In experiments on GdN (Fm-3m), the formation enthalpy is -331 kJ/mol (rock salt). rocksalt GdN was studied in vdW-DF-cx, where its E_f equals -1.8 eV/atom.
Measurements on Cl2Sr (Fm-3m) find a shear modulus of 14.34 GPa (fluorite, 300 K, Hill average of single-crystal constants, pulse ultrasonic elastic constants), a Poisson's ratio of 0.327 (fluorite, single crystal, 298 K, isotropic Hill average from single-crystal elastic constants, Brillouin scattering), a C11 of 68 GPa (fluorite, single crystal, 300 K, ultrasonic) and a C12 of 16.4 GPa (195 K, ultrasonic pulse echo). fluorite-type Cl2Sr in Fm-3m was studied in PBE0, where its G_iso equals 14.4 GPa, its tensile modulus (isotropic) equals 38.2 GPa, its ν (polycrystalline) equals 0.322, its c11 equals 70.9 GPa, its c12 equals 18.3 GPa and its c13 equals 18.3 GPa.
Measurements on NiO4S (Cmcm) find a = 5.155, b = 7.842, c = 6.338 Å (diffraction, on the paper's own axes). Within r²SCAN, NiO4S in Cmcm is found to have an a of 5.163 angstrom, a lattice constant b of 7.850 angstrom and a lattice parameter c of 6.293 angstrom.
Measurements on Cr2NiO4 (Fd-3m) find an optical gap of 1.8 eV (spinel, ceramic, 298 K, UV-Vis absorption). spinel Cr2NiO4 in Fd-3m was studied in revPBE+D3 (remark: D3 may have made this false), where its computed band gap equals 0.0 eV.
When BeCl2 (Ibam) is measured, a = 5.285, b = 9.807, c = 5.227 Å (diffraction, on the paper's own axes). alpha-BeCl2 was studied in PBE+D3, where its a equals 5.214 angstrom, its lattice constant b equals 9.841 angstrom and its lattice parameter c equals 5.195 angstrom.
Measurements on InSe2Tl (I4/mcm) find a = 8.075, c = 6.847 Å (diffraction). tetragonal InSe2Tl was studied in HSEsol, where its a equals 8.014 angstrom and its lattice parameter c equals 6.810 angstrom.
When O3V2 (R-3c) is measured, a = 4.94, c = 13.95 Å (D5_1 type (corundum)). Within r²SCAN+rVV10, corundum-type O3V2 in R-3c is found to have an a of 4.941 angstrom and a lattice parameter c of 13.938 angstrom.
W5B21 in P63/m was studied in BEEF-vdW, where its G_iso equals 243 GPa, its tensile modulus (isotropic) equals 566 GPa and its ν (polycrystalline) equals 0.166.
When CeS (Fm-3m) is measured, a = 5.776 Å (B1). rocksalt CeS was studied in vdW-DF2, where its a equals 5.967 angstrom.
Measurements on MnPS3 (C2/m) find a band gap of 3.0 eV. MnPS3 in C2/m was studied in SCAN, where its computed band gap equals 2.0 eV.
In experiments on CsPbCl3 (Pm-3m), the volume is 35.22 Å³/atom (diffraction). cubic CsPbCl3 in Pm-3m was studied in PBE+D3, where its cell volume per atom equals 36 Å³ per atom.
As measured, EuIr2Si2 (I4/mmm) has a volume of 16.78 Å³/atom (diffraction). Within BEEF-vdW, EuIr2Si2 in I4/mmm is found to have a cell volume per atom of 17 Å³ per atom.
Measurements on ClNa (Fm-3m) find a bulk modulus of 24.7 GPa (cubic, from single-crystal elastic constants). Within PBE0, ClNa is found to have a bulk modulus B of 25 GPa.
CdEr2S4 in Fd-3m was studied in revPBE, where its E_f equals -1.6 eV/atom.
As measured, BaO9Te4 (C2/c) has a volume of 16.88 Å³/atom (293 K, diffraction). Within r²SCAN+rVV10, BaO9Te4 in C2/c is found to have a cell volume per atom of 17 Å³ per atom.
Within r²SCAN-L, chalcopyrite AgFeSe2 is found to have a cell volume per atom of 24 Å³ per atom.
As measured, BLi2Pt3 (P4332) has a = 6.755 Å (filled β-Mn type). BLi2Pt3 in P4_332 was studied in HSE06, where its a equals 6.776 angstrom.
As measured, MoO4Sr (I41/a) has a = 5.411, c = 12.056 Å (diffraction). tetragonal MoO4Sr was studied in vdW-DF2, where its a equals 5.526 angstrom and its lattice parameter c equals 12.306 angstrom.
A15 Mo3Si was studied in revPBE+D3, where its bulk modulus B equals 277 GPa.
Within RPA, ErSi in Cmcm (on the r2SCAN structure) is found to have an E_f of -0.8 eV/atom.
Experiment gives Ca2N (R-3m) a volume of 24.02 Å³/atom (298 K, diffraction). Within revTPSS, Ca2N in R-3m is found to have a cell volume per atom of 24 Å³ per atom.
In the lab, Sn (Fd-3m) shows a bulk modulus of 43 GPa (diamond cubic (alpha)). Within OFR2, diamond cubic Sn is found to have a bulk modulus B of 30 GPa.
Within HSE06, B4Mn in P2_1/c is found to have a G_iso of 278 GPa, a tensile modulus (isotropic) of 632 GPa, a ν (polycrystalline) of 0.136, a c11 of 583 GPa, a c12 of 81.5 GPa and a c13 of 109 GPa.
When SbZn (Pbca) is measured, the volume is 24.41 Å³/atom (diffraction). CdSb-type SbZn was studied in vdW-DF-cx, where its cell volume per atom equals 24 Å³ per atom.